| formula | space group | system | functional | result | experiment |
|---|---|---|---|---|---|
| Al₃VZr₂ | #166 | - | r²SCAN | volume 17.9 Å3/atom | - |
| Ga₂Co₂Ge | #164 | (0001) slab, NM calculation | r²SCAN | WF 4.71 eV | - |
| ZnMg₂O₃ | #71 | - | HSE | formation energy -2.34 eV/atom | - |
| ordered ZnTe₀.₂₅S₀.₇₅ | #25 | - | HSE06+D3 | formation energy -0.82 eV/atom | - |
| Ba2Ge2Se5 | Pnma | - | DD-r2SCANH with spin-orbit coupling | excess of the smallest direct bandgap over the fundamental bandgap at the DD-r2SCANH level 0.07 eV | - |
| Bi₂CaO₄ | #15 | - | HSE | formation energy -1.70 eV/atom | - |
| beta-Ge₃N₄ | - | - | r²SCAN | formation energy -0.14 eV/atom | Ge3N4 (phase not stated): formation enthalpy = -61.9 kJ/mol (298 K) |
| Lu2Si2O7 | C2/m | - | HSE | calculated minimum direct band gap 6.52 eV | optical gap = 7.15 eV (10 K, exciton peak in synchrotron VUV luminescence excitation) |
| Ag₂CaSe₂ | #164 | - | G0W0 with spin-orbit coupling | calculated band gap 1.58 eV | - |
| C40 TiSi₂ | #180 | (11-21) slab | GGA-PBEsol | WF 4.17 eV | TiSi2 (Fddd): work function = 3.95 eV |
| La₂CN₃Cl | #65 | - | HSE | calculated minimum direct band gap 3.43 eV | - |
| Sc3HgO | Pm-3m | (100) surface | r²SCAN | E_surf 1.43 J m⁻² | - |
| GaCo₈ | #139 | double counting: fixed, kelvin: 600 | r2SCAN+DMFT at 600 K with a fixed double counting | relative DMFT spectral weight of the magnetic ions at the poorer gap edge (taken as 0 for no gap or a gap set by a wide band) 0.00 % | - |
| ScSeS | #12 | - | G₀W₀@r2SCAN | one-shot GW band gap 2.01 eV | - |
| Cu₃Ir | #166 | - | r²SCAN | volume 12.4 Å3/atom | - |
| CsSH | #11 | (111) slab | r2SCAN+rVV10 | E_surf 0.20 J m⁻² | - |
| AlTi₂Ge₃ | #38 | - | r²SCAN | mass per unit volume 5.96 g/cc; energy above the lowest-energy combination of other phases -7 meV per atom; atomization energy per atom 4.57 eV/atom; D(E_F) 0.30 per eV per atom | - |
| CdAg₇ | #225 | (110) slab | r²SCAN | E_surf 1.04 J m⁻² | - |
| L12 AlCu₃ | - | - | r²SCAN | net magnetic moment μ 0.00 Bohr magnetons per atom | - |
| MgSb₂Te₄ | #166 | - | r²SCAN | mass per unit volume 5.72 g/cc; energy above the lowest-energy combination of other phases 22 meV per atom; atomization energy per atom 2.64 eV/atom | - |
| WRh₂O₆ | #136 | interstitial nitrogen atom (Nᵢ) | r²SCAN | binding energy E_b of one inserted N atom -3.66 eV; lattice volume expansion due to a single nitrogen interstitial 9.7 Å³; change in total cell magnetisation on addition of one nitrogen atom 1 μ_B | - |
| Mn₂ZnS₄ | #227 | (100) slab, slab: large | r²SCAN | DFT-r2SCAN adsorption energy of atomic hydrogen -0.32 eV; DFT-r2SCAN adsorption energy of atomic chlorine 0.05 eV; r2SCAN adsorption energy of H relative to that of Cl -0.37 eV | - |
| AgCuZnSiTe4 | Pc | (010) surface | r²SCAN | E_surf 0.20 J m⁻² | - |
| Cd₂AsBr | #122 | - | r²SCAN | mass per unit volume 5.04 g/cc; energy above the lowest-energy combination of other phases 26 meV per atom; atomization energy per atom 2.07 eV/atom | - |
| Cu2ZnSiS4 | Pmn21 | - | r²SCAN | hydrogenic donor binding energy 49.4 meV; hydrogenic donor radius 16.6 angstrom; static dielectric constant for point-charge screening 8.8 | - |
| NiErSi₃ | #65 | - | r²SCAN | volume 15.9 Å3/atom | volume = 16.12 Å³/atom (295 K, diffraction) |
| InAsS₄ | #82 | - | r2SCAN+rVV10 | shallow-acceptor binding energy (hydrogenic effective-mass model) 204.9 meV; a_B* of a hydrogen-like acceptor 4.1 angstrom; hydrogenic donor binding energy 172.8 meV; hydrogenic donor radius 4.9 angstrom; static dielectric constant for point-charge screening 9.0 | - |
| Sc₅Sb₃ | #62 | - | r2SCAN+rVV10 | B_0 80 GPa | - |
| Ru₄Cu₃LaO₁₂ | #204 | - | r²SCAN | largest atom-resolved magnetic moment 0.83 μ_B; saturation magnetization 0.22 T; Fermi-level spin polarization magnitude 100 % | - |
| InAuSe₂ | #43 | - | HSE | calculated minimum direct band gap 2.32 eV; calculated band gap with SOC 2.00 eV | - |
| Cd₂HgS₃ | #9 | phosphorus substitutional on sulfur (P(S)) | r2SCAN+rVV10, against HSE06's band edges | donor ionization energy 0.95 eV; acceptor ionisation energy (E_A − E_V) 0.58 eV; energy separation between the deepest defect level and the nearest band edge 0.58 eV | - |
| Co₂MgLa₆ | #71 | (100) slab, NM calculation | r²SCAN | E_surf 0.78 J m⁻² | - |